Li$_5$Sb (#155), +1.6% biaxial strain in the (0001) plane; PBE; cell volume per atom 19 Å3/atom
GaAl$_2$As$_3$ (#156); PBE+D3(BJ)-ATM+SOC; cell volume per atom 23 Å3/atom
MgCd2Te3 (P3m1), +1% biaxial strain in the (0001) plane; PBEsol; cell volume per atom 34 Å3/atom
MgCdZn$_2$O$_4$ (#156), +0.75% biaxial strain in the (0001) plane; PBEsol; cell volume per atom 13 Å3/atom
AuInS$_2$ (#156); PBEsol; cell volume per atom 24 Å3/atom
In$_4$PAs$_2$Sb (#8), -2.25% biaxial strain in the (001) plane; PBEsol; cell volume per atom 28 Å3/atom
monoclinic WO3 (P21/c); PET-OMat-S (machine-learned potential) (remark: doubtful: the cell isn't fully relaxed); cell volume per atom 14 Å3/atom; vs expt.: volume 13.24 Å³/atom (diffraction)
ordered Hf$_{0.25}$Zr$_{0.75}$O$_2$ (#121), -3.6% biaxial strain in the (001) plane; SevenNet-0 (machine-learned potential); cell volume per atom 11 Å3/atom